| Formula | Symmetry | Case | Method | Remark | Result | expt. |
|---|---|---|---|---|---|---|
| Mg$_3$AlCd$_3$ | Cm | - | LDA | - | theoretical density 5.272 g/cm^3; average nearest-neighbour interatomic distance 2.933 angstrom; length of lattice vector a 9.638 angstrom; lattice constant b 3.115 angstrom; c 9.202 angstrom; interaxial angle β in the conventional cell 94.61 ° | - |
| CdSnAs$_2$ | R$\bar{3}$m | - | PBEsol | - | formation energy 0.0 eV per atom | CdSnAs2 (I-42d): formation enthalpy -60.7 kJ/mol |
| AlAs | - | (110) surface, 6.1 Å film | PBE | - | surface energy 0.8 J/m^2 | - |
| GeSi3 | P3m1 | neutral Ge vacancy, 36-atom cell | HSE06 | - | cell spin magnetic moment 0.000 μ_B; maximum local spin moment 0.000 μ_B | - |
| CsKSnCl$_6$ | F$\bar{4}$3m | (110) surface, 3.7 Å film | PBE | - | VBM depth below vacuum 7.1 eV | - |
| In2AlP3 | Imm2 | (010) surface, 6.1 Å film | PBEsol | - | surface energy 0.8 J/m^2 | - |
| In$_5$AlN$_6$ | Cm | - | revTPSS | - | theoretical E$_{LUMO}$ − E$_{HOMO}$ 0.062 eV | - |
| Sc$_3$In$_2$N$_5$ | I4/mmm | (110) surface, 6.9 Å film | PET-MAD-S 1.6 (machine-learned potential) | - | surface energy 1.2 J/m^2 | - |
| TiMoSi | Ima2 | point defect Al$_\text{Si}$, 1 in 8 | r2SCAN+D3(BJ)-ATM | doubtful: it includes the strain energy of another functional's geometry | substitution energy 1.3 eV | - |
| Fe2Ni | Immm | - | PBEsol | - | D(E) averaged from about 0.2 eV below to about 0.2 eV above E$_F$ 0.829 states/eV per atom; average Fermi velocity 3.104 10⁵ m/s; DOS spin polarization near E$_F$ -47.41 %; maximum local spin moment 2.522 μ_B | - |
| CdSnSeTe | R3m | (11-20) surface, 4.3 Å film | PET-MAD-S 1.6 (machine-learned potential) | - | surface energy 0.1 J/m^2 | - |
| SnSb$_2$Te$_4$ | R$\bar{3}$m | two-dimensional crystal, 1 layer | rev-vdW-DF2 | - | average nearest-neighbour interatomic distance 3.073 angstrom; vertical distance between the top and bottom atoms 11.16 angstrom; length of lattice vector a 4.338 angstrom | - |
| CaMg$_2$Sb$_2$ | P$\bar{3}$m1 | (0001) surface, 7.5 Å film | r2SCAN | - | theoretical minimum direct band gap 2.200 eV | - |
| FeMo$_3$ | Fm$\bar{3}$m | - | EAM (force field) | - | V/N 15 Å3/atom | - |
| beta-CsCl | - | (001) surface, 10.4 Å film | PBEsol | - | average nearest-neighbour interatomic distance 3.419 angstrom; height difference between the highest and lowest nuclei in the film 6.841 angstrom; separation of the closest pair of atoms 3.418 angstrom | - |
| YScAl$_2$N$_4$ | Pmmm | - | PET-OMAD-S (machine-learned potential) | doubtful: the cell and its end members may not have kept one structure | ΔE$_{mix}$ vs. Pmmm YSc$_3$N$_4$ and Pmmm YAl$_3$N$_4$ 145.6 meV/atom | - |
| Pb3GeSn2 | Imm2 | (010) surface, 20.9 Å film | PBEsol | - | surface energy 0.5 J/m^2 | - |
| FeB-type TiSi | Pnma | - | PBE | - | length of lattice vector a 6.533 angstrom; lattice constant b 3.647 angstrom; c 5.006 angstrom; theoretical density 4.230 g/cm^3; average nearest-neighbour interatomic distance 2.487 angstrom; separation of the closest pair of atoms 2.406 angstrom | a = 6.55, b = 3.64, c = 4.99 Å (published cell of synthetic TiSi, on the paper's own axes), density 4.32 g/cm³ (orthorhombic, theoretical density) |
| NiAs-type SnAu | - | - | r2SCAN | - | D(E) averaged from about 0.4 eV below to about 0.4 eV above E$_F$ 0.347 states/eV per atom | - |
| LiPd$_2$Sn | Fm$\bar{3}$m | point defect Cu$_\text{Pd}$, 1 in 16 | PET-OMat-S (machine-learned potential) | - | substitution energy 1.0 eV | - |
| ilmenite NiTiO$_3$ | R$\bar{3}$ | - | r2SCAN+rVV10 | not the ground state; doubtful: it includes the strain energy of another functional's geometry | formation energy -2.5 eV per atom | formation enthalpy -1201 kJ/mol, or -2.4904 eV/atom (298 K) |
| Mg3SSe2 | P3m1 | (11-20) surface, 4.2 Å film | PBE | - | theoretical bandgap energy 3.2 eV | - |
| ZrTaNbMo$_3$C$_6$ | Pm | - | rSCAN | doubtful: it includes the strain energy of another functional's geometry | ΔE$_{mix}$ vs. P2/m ZrTa$_2$Mo$_3$C$_6$ and P2/m ZrNb$_2$Mo$_3$C$_6$ -1.031 meV/atom | - |
| Cd$_3$In | R$\bar{3}$m | (10$\bar{1}$0) surface, 4.8 Å film | r2SCAN | - | D(E) averaged from about 0.2 eV below to about 0.2 eV above E$_F$ 0.376 states/eV per atom | - |